Simulation summary

compound & space group & system & functional & remark & result & measured \\
\hline
cubic Nb3In & No. 223 & - & RPBE & - & mean density of states in a window of roughly ±0.2 eV centred on EF 1.561 states/eV per atom & - \\
tetragonal MnCoNi6 & No. 123 & -0.8% (001) biaxial strain & AM05 & doubtful: it includes the strain energy of another functional's geometry & strain energy 0.652 meV per atom & - \\
tetragonal YBi2O4Cl & No. 123 & [001] axis strained uniaxially by +2.25% & revTPSS & - & strain energy 1.830 meV per atom; axial stress under uniaxial loading (tensile positive) 1.725 GPa & - \\
HfZrO4 & Pc & -4.5% biaxial strain in the (001) plane, other dimensions held & PBEsol & - & electron effective mass 1.02 mₑ & - \\
monoclinic Ga2O3 & - & +1.5% (001) biaxial strain & PBEsol & - & cell volume per atom 10.8 Å³/atom & unstrained Ga2O3 (C2/m): volume = 10.44 Å³/atom (273 K, diffraction) \\
ZnSe & - & - & PBE & - & cell volume per atom 23.6 Å³/atom & volume = 22.76 Å³/atom (diffraction) \\
BaSrNb2O6 & P4/mmm & - & SevenNet-l3i5 (machine-learned potential) & - & C44 54.06 GPa; Poisson's ratio (Voigt–Reuss–Hill average) 0.311; longitudinal wave velocity of the polycrystalline aggregate 6.659 km s⁻¹; transverse elastic wave velocity in the polycrystal 3.486 km s⁻¹; ΘD (elastic) 481.4 K & - \\
HfPtSi & F-43m & - & PET-OMAD-S+D3(BJ) (machine-learned potential) & - & minimum optical phonon frequency ω_min at the Γ point (imaginary modes negative) 191.5 cm^-1 & - \\
GaP & - & - & rSCAN & - & G_Hill 56.39 GPa; Young's modulus (Voigt–Reuss–Hill average) 140.4 GPa; C11 144.6 GPa; C12 65.45 GPa; C44 71.48 GPa & shear modulus = 56 GPa (polycrystal, 298 K), Young's modulus = 142 GPa, C11 = 141.2 GPa (single crystal, 300 K), C12 = 62.5 GPa (cubic, single crystal), C44 = 70.33 GPa (single crystal, 300 K) \\
tetragonal Sn2PbSi5 & No. 111 & - & r2SCAN & - & Poisson's ratio (Voigt–Reuss–Hill average) 0.230; longitudinal wave velocity of the polycrystalline aggregate 5.140 km s⁻¹; transverse elastic wave velocity in the polycrystal 3.045 km s⁻¹; ΘD (elastic) 340.1 K & - \\
trigonal ordered Mg0.25Hg0.75S0.5Se0.5 & No. 156 & - & PBE & - & formation energy from the elements -0.41 eV/atom & - \\
cubic ScRh & No. 221 & cell parameters taken from YRh & PBEsol & doubtful & mean Fermi speed 4.491 10⁵ m/s & - \\
rock-salt AgBr & No. 225 & - & r2SCAN & - & cell volume per atom 24.2 Å³/atom & volume = 24.07 Å³/atom (diffraction) \\
monoclinic NbTiV2O8 & No. 6 & - & RPBE & - & net spin moment 0.25 Bohr magnetons per atom & - \\
Cd3S2Te & P3m1 & -1% biaxial strain in the (0001) plane & CHGNet 0.3.0 (machine-learned potential) & - & minimum optical phonon frequency ω_min at the Γ point (imaginary modes negative) 15.07 cm^-1 & - \\
monoclinic CsRbLi4Cl6 & No. 12 & -1% (001) biaxial strain & PBE & - & harmonic mean of the directional hole effective masses 1.248 mₑ; strain energy 0.883 meV per atom; avg. in-plane stress (+ = tension) -0.488 GPa & - \\
Rh2Pt & R32 & - & MACE-MPA-0 (machine-learned potential) & - & G_Hill 83.64 GPa; Young's modulus (Voigt–Reuss–Hill average) 224.0 GPa; C11 408.7 GPa; C12 194.0 GPa; C13 144.8 GPa; C33 328.6 GPa & - \\
trigonal Hg2Mg4Se5Te & No. 156 & - & PBEsol & - & formation energy from the elements -0.83 eV/atom & - \\
tetragonal GeSb2Te4 & No. 119 & - & PBEsol & - & ρ 6.428 g/cc; ⟨dNN⟩ 2.962 angstrom; lattice parameter along the a axis 6.002 angstrom; lattice parameter c 11.86 angstrom; ⟨dNN⟩ (Sb site, 6-fold coordination) 3.012 angstrom & GeSb2Te4 (stable, layered, R-3m): density = 6.467 g/cm³ (calculated from lattice parameters) \\
trigonal PtPdNi2Si2 & No. 156 & - & LDA & - & mean density of states in a window of roughly ±0.2 eV centred on EF 0.400 states/eV per atom & - \\
WMoIr3Al7 & P312 & - & MACE-MPA-0 (machine-learned potential) & - & K0 173 GPa & - \\
ReO3-type WO3 & - & cell parameters taken from ReO3 & PBE & doubtful & K0 278 GPa & unstrained WO3 (P21/c): bulk modulus = 27 GPa \\
3R-WS2 & R3m & at 1 GPa & HSE06@PBE & - & calculated E_gap 1.27 eV & WS2 (3R, R3m) at ambient pressure: optical gap = 2.07 eV \\
Sn2Ti2SSe7 & P3m1 & - & HSE06 & - & calculated lowest direct bandgap 0.790 eV & - \\